DFT results

[PBEsol] Be1 Cd1 S4 Zn2 in P-42m, tetragonal: total (electronic + ionic) dielectric constant = 9.0
[PET-MAD-S 1.6+D3(BJ) (machine-learned potential)] Cu1 H2 K1 in C2/m, monoclinic, uniaxial strain ε = +1% along [001]: strain energy per atom = 0.209 meV/atom, uniaxial stress (tension positive) = 0.452 GPa
[r²SCAN] In2Ga2PSb3 in P3m1, +1.6% uniaxial strain along [0001] (remark: without LO-TO splitting): ω_max(Γ) = 306 cm⁻¹
[rVV10] Hf3 S3 Se2 Te1 in Cm, monoclinic: average volume per atom = 25.5 Å³ per atom
[HSE06] ordered In0.2Ga0.8P0.2As0.8 in R3m, rhombohedral, biaxially strained by +1.5% in the (0001) plane: length of lattice vector a = 4.105 Å, length of lattice vector c = 49.41 Å, mass density = 5.005 g/cc, average nearest-neighbor distance = 2.457 Å, min. P–1NN distance = 2.373 Å, distance from P to its farthest first-shell neighbor = 2.474 Å
[GFN1-xTB (tight binding)] GeSi3 in Cmcm: average volume per atom = 22.6 Å³ per atom
[DD-r2SCANH] Al1 Ga1 In4 P4 Sb2 in P1, triclinic: computed band gap = 0.97 eV
[r²SCAN] LiNbO3-type ZnGeO3 in R3c, rhombohedral, uniaxial strain ε = +2% along [11-20]: average volume per atom = 9.6 Å³ per atom
[PBEsol] Sn3Ge5 in Cm: average volume per atom = 27.1 Å³ per atom
[PET-OMat-S (machine-learned potential)] Ag1 P1 Sr2 in R-3m, rhombohedral: lowest zone-center optical phonon frequency (negative if imaginary) = 60.28 cm⁻¹, mean phonon thermal conductivity κph at a temperature of 300 K = 0.788 W/mK, basal-plane (⊥ c) lattice thermal conductivity at room temperature = 0.856 W/mK, c-axis component of the lattice thermal conductivity tensor at room temperature = 0.652 W/mK, mean phonon thermal conductivity κph at room temperature, excluding phonon-isotope scattering = 0.789 W/mK
[PBEsol] In1 La1 Mg1 Sr1 in P4mm, tetragonal: single-crystal elastic constant C13 = 29.11 GPa, single-crystal elastic constant C33 = 40.83 GPa, single-crystal elastic constant C44 = 28.19 GPa, directionally averaged bare plasma frequency = 2.668 eV, ωp (basal plane) = 2.642 eV, c-axis Drude plasma frequency = 2.721 eV
[rev-vdW-DF2] H4 Li1 N1 S4 W1 in I-4, tetragonal: lowest zone-center optical phonon frequency (negative if imaginary) = -196.8 cm⁻¹
[MS-B86bl] S2 Se4 Sn2 W1 in P3m1, trigonal (remark: doubtful: it includes the strain energy of another functional's geometry): formation enthalpy = -0.16 eV atom⁻¹
[PBEsol] Ge4 Pb1 Sn1 in Imm2, orthorhombic, 3 GPa: electronic density of states near the Fermi level (within about 0.2 eV) = 0.176 states/eV per atom
[r²SCAN] C2 P1 S1 Ta4 in P-6m2, hexagonal: formation enthalpy = -0.85 eV atom⁻¹
[PBEsol] Ca1 O4 W1 in P2/c, monoclinic: formation enthalpy = -2.69 eV atom⁻¹ [lab value: Ca1 O4 W1 (I41/a): formation enthalpy -1645.2 kJ/mol, or -2.8418 eV/atom (single crystal, 298 K)]
[MS1] C1 Mg1 N2 in R-3m, rhombohedral, uniaxial strain ε = -3% along [11-20]: average volume per atom = 10.7 Å³ per atom
[PET-OMat-S (machine-learned potential)] Hf1 Hg1 N2 in R-3m, rhombohedral: bulk modulus K = 149 GPa
[AM05] Ir5Ni in P4/mmm: average volume per atom = 13.4 Å³ per atom
[HISS] Se1 Sn4 Te4 Zn1 in I4mm, tetragonal: computed band gap = 0.00 eV
[MACE-MPA-0 (machine-learned potential)] Au2 Ga2 La1 Sr1 in P-3m1, trigonal (remark: without LO-TO splitting): ω_max(Γ) = 151 cm⁻¹
[r²SCAN] HfSc3Co2 in Fmm2: lowest zone-center optical phonon frequency (negative if imaginary) = 102.7 cm⁻¹
[BLYP+D3(BJ)] C1 Cl1 F3 in Cmc21, orthorhombic, 8 GPa: lowest zone-center optical phonon frequency (negative if imaginary) = 58.98 cm⁻¹
[MACE-MPA-0 (machine-learned potential)] RuRh3Al4 in P4/mmm: lowest zone-center optical phonon frequency (negative if imaginary) = 94.16 cm⁻¹
[PBEsol] ordered NaMgAs0.5Sb0.5 in P4mm, tetragonal (remark: doubtful): total (electronic + ionic) dielectric constant = 18.8
[HSE06+D3(BJ)] ordered VSeBr0.75Cl0.25 in Cm, monoclinic: computed band gap = 1.12 eV
[PBEsol] enargite Cu3AsS4: average volume per atom = 17.7 Å³ per atom [lab value: volume 18.37 Å³/atom (diffraction)]
[PET-MAD-S 1.6 (machine-learned potential)] ordered SnSi1.5Ge0.5C2 in P3m1, trigonal, uniaxial strain ε = +1% along [11-20]: lowest zone-center optical phonon frequency (negative if imaginary) = 76.59 cm⁻¹
[HSE06] Pd2Au7 in P-31m: bulk modulus K = 153 GPa
[optB86b-vdW] Pt2 Se6 Ti1 in P-3m1, trigonal, 2 GPa: electronic density of states near the Fermi level (within about 0.2 eV) = 0.280 states/eV per atom
[WC] K1 Na2 P1 in Pmmn, orthorhombic, biaxially strained by +1.5% in the (001) plane: strain energy per atom = 1.226 meV/atom, direction-averaged in-plane stress σip (positive for tension) = 0.463 GPa
[PBEsol] Ag2 La1 Pt2 in Fmmm, orthorhombic: computed band gap = 0.00 eV